Gd2Co7B3 in P6/mmm, (10-11) surface
functional: r2SCAN
surface formation energy: 2.4 J/m2

Nb15RuN16 in Fmm2
functional: r2SCAN
calculated density: 8.37 g/cm3
E_compound − E_competing phases: 99 meV per atom
cohesive energy per atom: 6.79 eV/atom
density of states at the Fermi energy: 0.17 per eV per atom

Y16Zr15SiO56 in R-3m
functional: HSE06
theoretical band-gap energy (incl. SOC): 4.24 eV

InAlO2 in R-3m
functional: PBEsol
net magnetic moment μ: 0.0 μB per atom

VSrTlO4 in P2_12_12_1
functional: r2SCAN
net magnetic moment μ: 0.0 μB per atom

NbZr2Si2 in P4/mbm, (211) face
functional: BEEF-vdW, on RPBE's structures
H adsorption energy (BEEF-vdW): -1.19 eV

YMgAu in P-62m
functional: r2SCAN
compression modulus: 77 GPa

OsReTi2 in Fm-3m, (110) face
functional: r²SCAN+rVV10
surface formation energy: 3.4 J/m2

defect chalcopyrite mercury gallium telluride, (101) face
functional: r²SCAN+rVV10
surface formation energy: 0.4 J/m2

MoMg15Si16O48 in Cm, (11-1) face
functional: r2SCAN
surface formation energy: 0.8 J/m2

W2AuBiO8 in C2/m, (010) face
functional: HSE06, with the vacuum from r²SCAN+rVV10
HSE06 depth of the valence band maximum below the vacuum level: 5.61 eV
HSE06 electron affinity of the most stable surface: 2.27 eV

Mo3Cu2Se4 in P-1
functional: r2SCAN
G: 25 GPa
modulus of elasticity: 66 GPa

Y3P2Se in P-3m1
functional: r²SCAN+rVV10
calculated density: 4.89 g/cm3
E_compound − E_competing phases: -5 meV per atom
cohesive energy per atom: 5.83 eV/atom
density of states at the Fermi energy: 0.21 per eV per atom

Sn2Te3 in Pnma
functional: vdW-DF3-opt2
ΔHf: -0.2 eV/atom

CuIrY in Imma
functional: r²SCAN+rVV10
V/N: 17 Å^3/atom

Mn5Ge in Cmmm
functional: r2SCAN
remark: the magnetic order is undecided
net magnetic moment μ: 0.0 μB per atom

CuBa2O2Br in R-3m
functional: HSE06
theoretical E_gap: 3.8 eV

trigonal trimagnesium diarsenide, sodium-on-magnesium substitution
functional: a hydrogen-like model (on r²SCAN's band mass)
remark: a hydrogen-like estimate
acceptor charge transition level referenced to the VBM: 0.01 eV
deepest defect transition level, from the nearer of the VBM and CBM: 0.01 eV

GaY2Te in Cmcm
functional: r²SCAN+rVV10
V/N: 26 Å^3/atom

SnGa3Ba in I4mm
functional: r2SCAN
theoretical E_gap: 0.0 eV

Mo4GaTe4Se4 in F-43m, (100) face
functional: RPBE
ΔE_H (RPBE): 0.38 eV

AlNd2Ge2As4 in C2/m, (001) face
functional: RPBE
ΔE_H (RPBE): 0.59 eV

Bi3Te2Se in P-3m1
functional: r²SCAN+rVV10
calculated density: 7.95 g/cm3
E_compound − E_competing phases: 2 meV per atom
cohesive energy per atom: 2.82 eV/atom
density of states at the Fermi energy: 0.04 per eV per atom

alpha-titanium, (0001) face
functional: r2SCAN
work function φ: 4.5 eV
lab value: work function = 4.45 eV ((0001) face)